Compound & Symmetry & System & Functional & Remark & Highest zone-center phonon frequency [cm-1] & observed \\
\hline
YSc$_{2}$AlN$_{4}$ & #10 & - & LDA & without LO-TO splitting & 702 & - \\
trigonal Te & #152 & (10-10) in-plane biaxial strain of +0.5% & SevenNet-0+D3(BJ) (machine-learned potential) & doubtful; without LO-TO splitting & 123 & unstrained Te (crystalline tellurium, P3121): highest zone-centre phonon 142 cm⁻¹ (Raman scattering) \\